Computed values

| Crystal | Symmetry | System | Method | Remark | Theoretical bandgap energy [eV] | experiment |
|---|---|---|---|---|---|---|
| praseodymium(III) oxide | P6/mmm | - | HSE06 | - | 1.11 | Pr2O3 (P-3m1): optical gap 3.9 eV (at an unstated temperature, on a single crystal) |
| hexagonal molybdenum ditelluride | - | +2% biaxial strain in the (0001) plane, other dimensions held | LDA | - | 0.66 | unstrained MoTe2 (2H, P63/mmc): band gap 1.0 eV |
| NiSnSe | P213 | - | PBE | - | 0.00 | - |
| Ba2TiSnO6 | P4mm | -2% biaxial strain in the (001) plane | PBEsol | - | 2.38 | - |
| Ba2ZrTiO6 | P4/mmm | - | HSEsol | - | 3.68 | Ba2ZrTiO6 (alloy, Pm-3m): band gap 3.3 eV (diffuse reflectance) |
| YScAuGa | P-43m | +1.6% biaxial strain in the (001) plane | B3LYP | - | 0.00 | - |
| B1 sodium bromide | - | - | HSE06 | - | 5.27 | band gap 7.5 eV (rock-salt, approximate) |
| In3Al4P3As4 | R3m | - | r2SCAN | - | 1.30 | - |
| W4S3Se4Te | P3m1 | at 1.5 GPa | HSE06@PBE | - | 0.97 | - |
| WMoS4 | P-6m2 | +1% biaxial strain in the (0001) plane | HSE06 | - | 1.22 | unstrained WMoS4 (alloy, P63/mmc): band gap 1.4 eV (photoluminescence at ambient conditions) |
| Cd2P2O7 | C2/m | at 3 GPa | PBE | - | 3.03 | - |
| HfNiGeSi | Pm | -1.2% biaxial strain in the (001) plane | PBE | - | 0.00 | - |
| Ti2Se3S | - | sheet, +3% biaxial strain in its plane | HSE06 | - | 1.58 | - |
| NiCu2Al5 | Pmm2 | - | PBEsol | - | 0.00 | - |
| VPtTe4 | P2/m | - | HSEsol | - | 0.00 | - |
| Hf2ZrO6 | Immm | - | HSE06@PBE | - | 5.46 | - |
| rhombohedral BiFeO3 | R3c | +2.4% biaxial strain in the (0001) plane | PBEsol | - | 0.85 | - |
| hexagonal boron nitride | - | +3% uniaxial strain along [1-100] | GW (G0W0 from PBE) | - | 4.96 | unstrained BN (hexagonal, P63/mmc): band gap 6.4 eV (approximate) |
| MgHg3Ge2Se8 | C2 | - | PBEsol+D3(BJ) | - | 0.43 | - |
| CdMnTe2 | P3m1 | - | PBE | not the ground state | 0.43 | CdMnTe2 (alloy, F-43m): band gap 2.2 eV (293 K, optical absorption edge) |
| TiTaSiGe | Pmmm | -3% biaxial strain in the (010) plane | WC | - | 0.00 | - |
| TiO2 | P6222 | - | TPSS | - | 3.43 | TiO2 (phase not stated): band gap 3.0 eV (298 K) |
| HfTiSi2O8 | I-4m2 | +2.4% biaxial strain in the (001) plane | rSCAN | - | 2.66 | - |
| stishovite (silica) | - | - | HSE06@PBE | - | 7.85 | optical gap 8.75 eV (single crystal, 290 K, optical absorption threshold) |
| α′-gallium(III) sulfide | Cc | - | r2SCAN0 | - | 3.67 | band gap 3.2 eV |
| CdMgCl4 | C2/m | - | r2SCAN+D3(BJ) | - | 4.65 | - |
| Ti4HgPbC2 | P-6m2 | -1% biaxial strain in the (11-20) plane | r2SCAN+rVV10 | - | 0.00 | - |
| AlB3N4 | C2/m | - | PBE0@PBE | - | 4.79 | - |
| Hf2ZrTiO8 | P-42m | +2.4% biaxial strain in the (001) plane, other dimensions held | RPBE | - | 3.35 | - |
| Cs2TaBiS6 | Fm-3m | - | r2SCAN | - | 0.00 | - |
| cesium scandium molybdate | P-3m1 | - | r2SCAN | - | 4.13 | - |
| cubic cadmium selenide | F-43m | +3% uniaxial strain along [001] | vdW-DF-C09 | - | 0.53 | unstrained CdSe (zincblende, F-43m): band gap 1.67 eV |